{"formula": "cubic In4GeSe4", "sg": "Pa-3, No. 205", "xc": "HSE", "calculated least direct gap [eV]": 1.52, "calculated band gap with spin-orbit coupling [eV]": 1.41}
{"formula": "LiLa4AlO8", "sg": "Cmmm", "xc": "HSE", "calculated least direct gap [eV]": 3.89, "calculated band gap with spin-orbit coupling [eV]": 3.71}
{"formula": "GeIr2Se5", "sg": "P2/m", "xc": "r2SCAN+rVV10", "calculated least direct gap [eV]": 1.08, "calculated band gap with spin-orbit coupling [eV]": 0.80}
{"formula": "monoclinic C8H5NO", "sg": "P2_1/c, No. 14", "xc": "HSE", "calculated least direct gap [eV]": 3.91, "calculated band gap with spin-orbit coupling [eV]": 3.90, "measured": "C8H5NO (P21/c): optical gap = 1.7 eV (film, UV-vis absorption edge)"}
{"formula": "monoclinic Rb3K2OsO6", "sg": "C2/m, No. 12", "xc": "HSE", "calculated least direct gap [eV]": 1.40}
{"formula": "triclinic SrSb2F12", "sg": "P-1, No. 2", "xc": "HSE", "calculated least direct gap [eV]": 7.24, "calculated band gap with spin-orbit coupling [eV]": 7.24, "calculated least direct gap with spin-orbit coupling [eV]": 7.24}
{"formula": "rhombohedral Hg3(BO3)2", "sg": "R-3c, No. 167", "xc": "HSE", "calculated least direct gap [eV]": 4.04, "calculated band gap with spin-orbit coupling [eV]": 3.92, "calculated least direct gap with spin-orbit coupling [eV]": 4.04}
{"formula": "6H-CsCdCl3", "xc": "r2SCAN+rVV10", "calculated least direct gap [eV]": 3.28, "measured": "optical gap = 4.75 eV (optical absorption)"}